Computed values

trigonal Cd$_3$S$_2$Te in P$\bar{3}$m1
functional: r²SCAN
remark: without LO-TO splitting
highest-frequency Γ mode without LO–TO splitting: 249 cm^-1

tetragonal Ba$_2$TiTaO$_6$ in P4/mmm
functional: MACE-MPA-0 (machine-learned potential)
remark: without LO-TO splitting
highest-frequency Γ mode without LO–TO splitting: 485 cm^-1

monoclinic nickel diarsenide in C2/c, +2% uniaxial strain along [001]
functional: PET-OMAD-S (machine-learned potential)
remark: without LO-TO splitting
highest-frequency Γ mode without LO–TO splitting: 304 cm^-1

tetragonal Zn$_3$S$_2$Se in I$\bar{4}$m2, -0.5% biaxial strain in the (001) plane
functional: GGA-PBEsol
remark: without LO-TO splitting
highest-frequency Γ mode without LO–TO splitting: 324 cm^-1

monoclinic Ni$_2$Cu$_3$Al in Pm
functional: EAM (force field)
remark: without LO-TO splitting
highest-frequency Γ mode without LO–TO splitting: 339 cm^-1

tetragonal WVSi in I4mm
functional: PET-OMat-S (machine-learned potential)
remark: without LO-TO splitting
highest-frequency Γ mode without LO–TO splitting: 353 cm^-1

rhombohedral CuAlNBr in R3m
functional: PET-OMat-S (machine-learned potential)
remark: without LO-TO splitting
highest-frequency Γ mode without LO–TO splitting: 765 cm^-1

Ge3SSeTe in P3m1, trigonal
functional: LDA
remark: without LO-TO splitting
highest-frequency Γ mode without LO–TO splitting: 236 cm^-1

monoclinic Zr$_2$As$_3$PS$_{12}$ in Pm
functional: r²SCAN+D3(BJ)
remark: without LO-TO splitting
highest-frequency Γ mode without LO–TO splitting: 631 cm^-1

CdGa2SnO6 in P-6m2
functional: MACE-MPA-0 (machine-learned potential)
remark: without LO-TO splitting
highest-frequency Γ mode without LO–TO splitting: 642 cm^-1

α-LiH$_2$N
functional: GGA-PBEsol
remark: without LO-TO splitting
highest-frequency Γ mode without LO–TO splitting: 3385 cm^-1
observed: highest zone-centre phonon 3332 cm⁻¹ (asymmetric N-H stretch)

trigonal PtCu$_5$ in P$\bar{3}$m1
functional: EAM (force field)
remark: without LO-TO splitting
highest-frequency Γ mode without LO–TO splitting: 272 cm^-1

InGaS2 in P3m1
functional: PET-OMAD-S+D3(BJ) (machine-learned potential)
remark: without LO-TO splitting
highest-frequency Γ mode without LO–TO splitting: 338 cm^-1

monoclinic Cs$_2$LiGaH$_4$F$_2$ in C2/m, +2% uniaxial strain along [001]
functional: GGA-PBEsol
remark: without LO-TO splitting
highest-frequency Γ mode without LO–TO splitting: 1485 cm^-1

cubic zirconia in Fm$\bar{3}$m
functional: GGA-PBEsol
remark: without LO-TO splitting
highest-frequency Γ mode without LO–TO splitting: 566 cm^-1
observed: ZrO2 (monoclinic, P21/c): highest zone-centre phonon 753 cm⁻¹ (powder, Raman spectroscopy)

trigonal InGa$_5$As$_6$ in P3m1, -3% uniaxial strain along [0001], other dimensions held
functional: r²SCAN
remark: without LO-TO splitting
highest-frequency Γ mode without LO–TO splitting: 292 cm^-1